First-principles data

Measurements on GaInO3 (P63/mmc) find a volume of 11.42 Å³/atom (diffraction). Calculations on rhombohedral GaInO<sub>3</sub> [No. 161] with DFT-PBE yield an average volume per atom of 11.5 Å³ per atom.
Calculations on MgSbSe3 [R-3] with PBE+D3(BJ) yield an average volume per atom of 25.8 Å³ per atom.
Calculations on WTa [Cmmm] with PET-MAD-S 1.6 (machine-learned potential) yield an average volume per atom of 16.9 Å³ per atom.
Experimentally, ScAuGe (P63mc) has a volume of 18.34 Å³/atom (diffraction). With DFT-PBE, we obtain for ScAuGe [P4/nmm] an average volume per atom of 22.1 Å³ per atom.
Calculations on monoclinic Al<sub>2</sub>Ga<sub>4</sub>InYN<sub>8</sub> [No. 6] with DFT-PBEsol yield an average volume per atom of 12.4 Å³ per atom.
Calculations on trigonal Zn<sub>3</sub>Hg<sub>3</sub>Se<sub>3</sub>TeS<sub>2</sub> [No. 157] with PET-OMAD-S (machine-learned potential) yield an average volume per atom of 25.1 Å³ per atom.
With DFT-PBEsol, we obtain for triclinic SnZnCu<sub>2</sub>SeS<sub>3</sub> [No. 1] an average volume per atom of 20.3 Å³ per atom.
As measured, MoN (P63mc) has a volume of 10.01 Å³/atom (diffraction). With DFT-PBE, we obtain for WC-type molybdenum mononitride an average volume per atom of 10.2 Å³ per atom.